[rSCAN] Al2Mo in Fm-3m (remark: doubtful): volume = 19 Å³ per atom
[PET-OMAD-S (machine-learned potential)] Ta4Si3Ge in Pmmm: volume = 16 Å³ per atom
[rev-vdW-DF2] HfMoS3Te in P3m1, +2% biaxial strain in the (0001) plane: volume = 22 Å³ per atom
[PBE+D3(BJ)] α-quartz SiO2 in P3_221, -0.75% biaxial strain in the (11-20) plane: volume = 12 Å³ per atom [experiment: unstrained SiO2 (P3221): volume 12.56 Å³/atom (diffraction)]
[DFT (PBE)] L12 Pt3Sn in Pm-3m: volume = 17 Å³ per atom [experiment: volume 16.00 Å³/atom (diffraction)]
[DFT (PBEsol)] rutile WO2 in P4_2/mnm, +0.8% biaxial strain in the (001) plane: volume = 11 Å³ per atom [experiment: unstrained WO2 (P21/c): volume 11.09 Å³/atom (diffraction)]
[PET-OMat-S (machine-learned potential)] ScTlMo2O8 in P-3m1, +2.4% uniaxial strain along [0001]: volume = 19 Å³ per atom
[DFT (PBE)] TaAgAl2 in I4/mmm: volume = 17 Å³ per atom